DFT results

Sc2TcBe (space group Fm-3m)
functional: r2SCAN meta-GGA
total magnetic moment per atom: 0.00 μ_B/atom

monoclinic K₂BrClF₂ (space group Cm)
functional: r²SCAN+rVV10
cell volume per atom: 28.1 Å3/atom

orthorhombic Ti₅ON₄ (space group Immm)
functional: r2SCAN meta-GGA
cell volume per atom: 9.5 Å3/atom

Hf3O4F4 (space group Cmmm)
functional: an optimally tuned hybrid with spin-orbit coupling
calculated band gap: 7.17 eV

BaTaN2 (space group P4/nmm)
functional: r2SCAN meta-GGA
maximum magnetic moment on an individual atom: 0.09 μ_B
saturation magnetic polarisation Js: 0.07 T
abs(P(EF)): 35 %
lowest energy among non-FM spin configurations, referenced to FM: 5 meV per magnetic atom

cubic YMnH₈ (space group Fm3̄m)
functional: DFT (PBEsol)
maximum magnetic moment on an individual atom: 0.12 μ_B
saturation magnetic polarisation Js: 0.03 T
abs(P(EF)): 89 %
lowest energy among non-FM spin configurations, referenced to FM: 4 meV per magnetic atom

rutile-type zirconia
functional: HSE06 hybrid DFT
calculated band gap: 5.21 eV
expt.: ZrO2 (phase not stated): band gap 5.8 eV (gate oxide)

orthorhombic RbNbS₃ (space group Cmc2₁), gap: HSE06, wavelength: 589, thickness: 500
functional: an independent-particle absorption spectrum (r²SCAN, shifted to HSE06's gap)
calculated offset of the absorption edge above Eg: 0.84 eV
spread of the absorption onset energy E_onset between polarisations: 0.59 eV
absorption coefficient at 589 nm: 3.78 per μm
photovoltaic efficiency limit for an absorber thickness of 500 nm: 14.1 %
real refractive index (589 nm): 3.33
birefringence at a wavelength of 589 nm: 1.578

CaGaGe (space group P-6m2)
functional: r2SCAN meta-GGA
ΔHf: -0.57 eV atom⁻¹

RbNbOI4 (space group C2)
functional: HSE06 with spin-orbit coupling
calculated band gap: 1.33 eV

cubic Laves phase ScCo₂
functional: r²SCAN+rVV10
ΔHf: -0.27 eV atom⁻¹
expt.: formation enthalpy -97.5 kJ/mol (give or take 0.022, by direct synthesis calorimetry)

trigonal CaMg₇B₂ (space group P3m1)
functional: r2SCAN meta-GGA
mass density: 1.96 g/cm3
energy above the lowest-energy combination of other phases: 99 meV/atom
cohesive energy of the solid: 2.68 eV atom⁻¹
Fermi-level density of states: 0.36 per eV per atom

IBr (space group Cmcm)
functional: r²SCAN+rVV10
ΔHf: -0.07 eV atom⁻¹
expt.: IBr (Cmc21): formation enthalpy -10.5 kJ/mol, or -0.0544 eV/atom (298 K)

LaTc2Si2 (space group I4/mmm)
functional: r2SCAN meta-GGA
mass density: 7.04 g/cm3
cohesive energy of the solid: 5.79 eV atom⁻¹
Fermi-level density of states: 0.655 per eV per atom

rhombohedral SbIO₆ (space group R3̄)
functional: r²SCAN+rVV10
ΔHf: -0.76 eV atom⁻¹

cubic Zr₃InC (space group Pm3̄m)
functional: r²SCAN, for the best-conducting or the mean polarisation
lowest plasmon resonance energy (max-conductivity or avg. polarization): 15.37 eV